| Formula | Space group | Case | Method | Remark | Result | lab value |
|---|---|---|---|---|---|---|
| tetragonal CsPb2Br5 | - | - | LDA | - | atomic volume 31.0 Å3/atom | - |
| YCu2 | Imma | - | r²SCAN+rVV10 | - | bulk modulus B 92 GPa | - |
| KLuW2O8 | C2/c | - | GGA-PBE | - | formation enthalpy -2.54 eV/atom | - |
| KOs2O6 | Fd-3m | - | BEEF-vdW | - | a 10.213 angstrom | a = 10.099 Å (β-pyrochlore) |
| PrRu4P12 | Im-3 | - | HSE06+D3 | - | a 7.937 angstrom | a = 8.052 Å (filled skutterudite) |
| geikielite (MgTiO3) | R-3 | - | RPBE | - | formation enthalpy -2.78 eV/atom | formation enthalpy -1573 kJ/mol (geikielite, rhombohedral, 298 K) |
| rutile MgF2 | P42/mnm | - | r²SCAN+rVV10 | the highest polar mode's | Γ-point TO mode frequency 471 cm-1 | - |
| LiCa3OsO6 | R-3c | - | SCAN | - | atomic volume 12.0 Å3/atom | volume 12.17 Å³/atom (290 K, diffraction) |
| Ba2YInSe5 | Cmc21 | - | HSE | - | atomic volume 30.2 Å3/atom | volume 29.37 Å³/atom (153 K, diffraction) |
| cubic gadolinia | - | - | GGA-PBEsol | - | a 10.721 angstrom | a = 10.812 Å (C-rare earth (bixbyite), not the stable form) |
| strontium aluminate | P2_1 | - | HSEsol | - | calculated VBM–CBM gap 5.94 eV | band gap 6.5 eV |
| monoclinic zinc tungstate | - | - | LAK | - | G_iso 51.4 GPa; E_iso 138 GPa; ν_iso 0.347; elastic tensor component C11 240 GPa; elastic tensor component C12 97.9 GPa; elastic tensor component C13 125 GPa | - |
| Yb2CdS4 | Fd-3m | - | r²SCAN+D3 | - | atomic volume 24.2 Å3/atom | volume 24.24 Å³/atom (diffraction) |
| olivine-type beryllium aluminum oxide | - | - | GGA-PBE | - | static relative permittivity 9.6 | static permittivity 8.93 (chrysoberyl) |
| A15 V3Sn | - | - | RPBE | - | V spin moment 0.00 μB | - |
| hexagonal chromium monohydride | - | - | revTPSS | - | G_iso 168 GPa; E_iso 417 GPa; ν_iso 0.239; elastic tensor component C11 461 GPa; elastic tensor component C12 178 GPa; elastic tensor component C13 156 GPa | - |
| skutterudite CeFe4P12 | - | - | GGA-PBEsol | - | a 7.703 angstrom | a = 7.792 Å (filled skutterudite, X-ray diffraction) |
| K3Cu3Th2S7 | Cmcm | - | GGA-PBE | - | calculated VBM–CBM gap 1.40 eV | optical gap 2.49 eV (at an unstated temperature, by optical spectroscopy) |
| CsCl-type YCu | - | - | r²SCAN+D3 | - | a 3.438 angstrom | a = 3.477 Å (CsCl type) |
| rock-salt EuSe | Fm-3m | - | r²SCAN | - | atomic volume 28.5 Å3/atom | volume 29.66 Å³/atom (diffraction) |
| zinc blende cuprous fluoride | - | - | revTPSS | - | formation enthalpy -0.55 eV/atom | - |
| cubic thallic oxide | - | - | GGA-PBEsol | - | formation enthalpy -0.73 eV/atom | formation enthalpy -93.3 kcal/mol (298 K) |
| Na2CdSnS4 | C2 | - | rev-vdW-DF2 | - | formation enthalpy -0.82 eV/atom | - |
| lanthanum copper oxyselenide | P4/nmm | at the r2SCAN geometry | HSE06 with spin-orbit coupling | - | calculated VBM–CBM gap 2.63 eV | band gap 2.8 eV (ZrCuSiAs type) |